Calculations on the (10-10) surface of SnGa (No. 194) (11.5 Å thick) with LDA (remark: doubtful: it includes the strain energy of another functional's geometry) yield an E_surf of 0.59 J/m². Calculations on substitutional molybdenum on the tungsten site in δ-tungsten mononitride (No. 187) (site fraction 1/18) with PBE (remark: doubtful: it includes the strain energy of another functional's geometry) yield a substitution energy E_sub of -0.66 eV. Measurements on SnSe (Fm-3m) find a volume of 27.27 Å³/atom (diffraction). With PBEsol, we obtain for rock-salt SnSe (Fm-3m) an atomic volume of 26.3 Å^3/atom. Calculations on the (010) surface of aluminium niobate (No. 30) (4.6 Å thick) with LDA (remark: doubtful: it includes the strain energy of another functional's geometry) yield an E_surf of 1.73 J/m². Calculations on the (11-20) surface of ordered Mg0.5Zn0.5S0.75Se0.25 (No. 156) (3.9 Å thick) with optB88-vdW yield an ionization potential (IP) of 6.44 eV. With PBEsol, we obtain for a neutral Ti vacancy (site 2 of 2) in HfTi3N4 (R-3m) (32-atom cell) an electronic density of states near the Fermi level (within about 0.4 eV) of 0.367 states/eV per atom. Calculations on a neutral tantalum antisite on the molybdenum site (14-fold site) in Mo2WTa3 (No. 38) (supercell of 36 atoms) with r²SCAN yield an electronic density of states near the Fermi level (within about 0.4 eV) of 0.704 states/eV per atom. Calculations on a two-dimensional crystal of vanadium disulfide (No. 164) (1L nanosheet) with LDA yield an electronic density of states near the Fermi level (within about 0.2 eV) of 0.769 states/eV per atom. With rev-vdW-DF2, we obtain for a two-dimensional crystal of vanadium diselenide (No. 164) (1L nanosheet) (remark: not the ground state) a magnetic moment of 0.13 Bohr magnetons per atom. In experiments on InSb (F-43m), the density is 5.77 g/cm³ (300 K). Calculations on β-tin-type indium(III) antimonide with PBEsol yield a cell parameter a of 5.816 Å, a lattice parameter c of 3.166 Å, a crystal density of 7.339 g/cm³, an average nearest-neighbour interatomic distance of 3.014 Å and a shortest interatomic distance of 3.014 Å. Calculations on VBiSe4 (No. 10) with PBE+D3(BJ) (remark: doubtful: the cell's symmetry or starting geometry may have kept it from a lower structure) yield an average nearest-neighbour interatomic distance of 2.555 Å. With MACE-MPA-0 (machine-learned potential), we obtain for a neutral Si vacancy (site 4 of 5) in SnSi5N8 (Pm) (28-atom cell, from the pure elements) (remark: doubtful: the cell, or its vacuum, may be too small for this result) an energy of formation of 9.22 eV. Calculations on the (11-20) surface of SnGe4C (No. 156) (7.8 Å thick) with PBE yield an electron affinity (EA) of 4.23 eV. Calculations on the (0001) surface of akimotoite (magnesium metasilicate) (9.2 Å thick) with r²SCAN yield an electron affinity (EA) of 0.68 eV. Calculations on a neutral silicon-site vacancy in niobium disilicide (No. 153) (supercell of 27 atoms) with PBE yield an electronic density of states near the Fermi level (within about 0.4 eV) of 0.350 states/eV per atom. Calculations on TaHf3C4 (No. 123) with PBEsol yield an atomic volume of 11.9 Å^3/atom. With r2SCAN+rVV10, we obtain for substitutional tantalum on the tungsten site in ordered W0.5Mo0.5Se1.5Te0.5 (No. 156) (site fraction 1/4) (remark: doubtful: the moment doesn't fit the electron count, so bands are partly filled on this k-mesh) a total spin magnetic moment of the cell of 0.625 μ_B and a highest spin moment of any atom of 0.118 μ_B. With PBE, we obtain for Hg2Zn2SeSTe2 (Pm) a calculated band gap E_g of 0.00 eV. With r2SCAN+rVV10, we obtain for a sheet of PdTaNbS6 (Cm) (1 layer) a workfunction of 5.63 eV. Calculations on a two-dimensional crystal of ordered BiOCl0.5Br0.5 (No. 11) (2L) with SevenNet-0+D3(BJ) (machine-learned potential) yield a cleavage energy E_cl of 0.38 J/m². Calculations on the (110) surface of Al2Ru (No. 139) (4.5 Å thick) with PBE yield a workfunction of 4.50 eV. With PBE, we obtain for the (0001) surface of rhodium sesquioxide (No. 167) (9.2 Å thick) (remark: doubtful: it includes the strain energy of another functional's geometry) an E_surf of 1.23 J/m². With PBEsol, we obtain for TiZnCdSe4 (No. 82) ((001) biaxial strain, ε_∥ = -3%) a cell parameter a of 5.401 Å and a lattice parameter c of 11.80 Å. With PET-OMat-S+D3(BJ) (machine-learned potential), we obtain for a two-dimensional crystal of Mo2WSe6 (No. 8) (2L) a cleavage energy E_cl of 0.57 J/m². With r²SCAN, we obtain for Si substituting for As (8-fold site) in RbCd4As3 (R-3m) (1 in 12) (remark: doubtful: it includes the strain energy of another functional's geometry) a substitution energy E_sub of 1.41 eV. Calculations on the (100) surface of Zr2SnSiO8 (I-4m2) (6.8 Å film) with PBE yield an average nearest-neighbour interatomic distance of 1.858 Å, a film thickness measured between the outermost atomic centers of 6.041 Å and a shortest interatomic distance of 1.609 Å. Calculations on a thin film exposing the (11-20) face of ordered Ga0.5Al0.5N (ca. 8 Å thick) with PBEsol yield an electron affinity (EA) of 3.61 eV. With PET-OMat-S (machine-learned potential), we obtain for ordered FeS0.5Se0.5 (No. 11) (remark: doubtful: it includes the strain energy of another functional's geometry) an E_form of -0.40 eV per atom. With PBE, we obtain for the (11-20) surface of ordered InP0.6Sb0.4 (No. 160) (6.5 Å thick) an electron affinity (EA) of 4.40 eV. In experiments on Cd0.5Zn0.5S0.5Se0.5 (wurtzite, P63mc), the band gap is 2.45 eV (film, 300 K, optical transmission). With HSE06@PBE, we obtain for ordered Cd0.5Zn0.5S0.5Se0.5 (No. 156) a calculated band gap E_g of 1.57 eV. With r2SCAN+D3(BJ), we obtain for a neutral antimony-site vacancy in cubic lithium antimonide (supercell of 64 atoms) (remark: doubtful) a total spin magnetic moment of the cell of 0.499 μ_B and a highest spin moment of any atom of 0.009 μ_B. With PBEsol, we obtain for substitutional nitrogen on the carbon site (site 1 of 5) in Ta3Hf3BC5 (No. 1) (site fraction 1/15) a substitution energy E_sub of -1.42 eV.